First-principles data

Task: estimate the r2SCAN result for FeGa4 (Im-3m).
Answer: maximum local magnetic moment 1.91 Bohr magnetons, saturation magnetisation μ_0M_s 0.25 T, unsigned degree of spin polarisation at E_F 66 % and min(E_non-FM) − E_FM 216 meV per magnetic atom

Q: What does r2SCAN+rVV10 give for Nd4As3Se (I4/mmm) (remark: 4f moments left out)?
A: The magnetization M is 0.0 μB/atom.

Task: estimate the r2SCAN+rVV10 result for BaAg2GeS4 (Ama2).
Answer: computed lowest direct bandgap 1.97 eV

Q: What does r2SCAN+rVV10 give for HgAlSiAs3 (C222)?
A: The formation energy from the elements is -0.2 eV/atom.

Q: What does r2SCAN+rVV10 give for MgBeInAsTe2 (P63mc)?
A: The computed electronic band gap is 1.7 eV.

Task: estimate the r2SCAN result for CsY2Sc2GeS4 (R-3m).
Answer: atomic volume 23 Å³/atom

Task: estimate the r2SCAN result for Ti48PbSi15 (P-6m2).
Answer: theoretical density 4.85 g cm⁻³, energy relative to the most stable decomposition products 65 meV per atom, E_coh per atom 5.09 eV/atom and N(E_F) 0.81 per eV per atom

Q: What does GW (G0W0@r2SCAN) give for Zn3V2O8 (Cmce)?
A: The computed electronic band gap is 4.7 eV.
Experimentally, it has a band gap of 2.96 eV (powder, UV-vis absorption edge with integrating sphere).

Q: What does r2SCAN give for La6ThUO8Te5 (I4mm)?
A: The formation energy from the elements is -3.1 eV/atom.

Q: What does a learned potential, on a structure that the potential relaxed and DFT didn't give for Zr3N4 (zirconium(IV) nitride) (I-43d)?
A: The V_MLIP (MLIP-relaxed geometry, not DFT-relaxed) is 10.84 Å³/atom, the E_f (MLIP energy and geometry, not DFT-relaxed) is -1.676 eV/atom and the machine-learned force field energy above the hull of competing phases (MLFF-optimised geometry, not optimised by DFT) is 17 meV per atom.

Q: What does HSE06 give for Sr2Zr3O8 (C2/m)?
A: The computed lowest direct bandgap is 5.70 eV.

Q: What does r2SCAN give for Ti2GeN (P63/mmc)?
A: The shear modulus of elasticity is 93 GPa and the E is 239 GPa.

Task: estimate the r2SCAN result for TiIr (Cmcm).
Answer: formation energy from the elements -0.9 eV/atom

Q: What does HSEsol give for Cs16Ag8Bi7IBr48 (I4/m)?
A: The magnetization M is 0.0 μB/atom.

Q: What does HSE06+D3 give for BiScO4 (P4/nbm)?
A: The formation energy from the elements is -2.0 eV/atom.

Task: estimate the r2SCAN+rVV10 result for TlDy4In3Se8 (P-6m2).
Answer: shear modulus of elasticity 25 GPa and E 63 GPa

Task: estimate the r2SCAN result for NiZnAl2 (Fm-3m).
Answer: theoretical density 5.67 g cm⁻³, energy relative to the most stable decomposition products 199 meV per atom, E_coh per atom 3.53 eV/atom and N(E_F) 0.32 per eV per atom

Task: estimate the r2SCAN+rVV10 result for Bi31MoAs16S32 (Pm).
Answer: formation energy from the elements -0.3 eV/atom

Task: estimate the r2SCAN result for a (11-20)-oriented surface of SrCu2Al3 (P6/mmm).
Answer: surface energy per unit area 1.2 J/m^2

Task: estimate the r2SCAN+rVV10 result for Rh2PtSnBi2 (P63/mmc).
Answer: formation energy from the elements -0.3 eV/atom

Task: estimate the r2SCAN+rVV10 result for Hf2N2Te (P-3m1).
Answer: formation energy from the elements -1.7 eV/atom

Task: estimate the r2SCAN+rVV10 result for AgVMoS4 (Cmcm).
Answer: B_0 79 GPa

Q: What does r2SCAN+rVV10 give for BeReON2H (R3m)?
A: The B_0 is 231 GPa.

Task: estimate the r2SCAN result for Zn13Ga2O16 (I4/mmm).
Answer: magnetization M 0.0 μB/atom

Task: estimate the r2SCAN result for YPd (Cmcm).
Answer: B_0 89 GPa

Q: What does r2SCAN give for the (151) surface of VW (Cmmm)?
A: The workfunction is 4.5 eV.

Task: estimate the DD-RSH-CAM result for K6MgTa2(PO4)6 (P-3).
Answer: computed DD-RSH-CAM band gap 8.04 eV

Q: What does r2SCAN+rVV10 give for Li2MgZnSb2 (P-4m2)?
A: The atomic volume is 23 Å³/atom.

Task: estimate the r2SCAN result for Tl2MgSiO4 (Pc).
Answer: computed electronic band gap 3.0 eV

Q: What does r2SCAN give for Nd7Ni6In2Sn (Amm2) (remark: 4f moments left out; the magnetic order is undecided)?
A: The maximum local magnetic moment is 0.32 Bohr magnetons, the saturation magnetisation μ_0M_s is 0.04 T and the unsigned degree of spin polarisation at E_F is 1 %.

Q: What does r2SCAN give for CuTaS2 (P-3m1)?
A: The shear modulus of elasticity is 29 GPa and the E is 73 GPa.

Q: What does r2SCAN give for Al2W3N6 (P63/mcm)?
A: The theoretical density is 10.71 g cm⁻³, the energy relative to the most stable decomposition products is -36 meV per atom and the E_coh per atom is 6.41 eV/atom.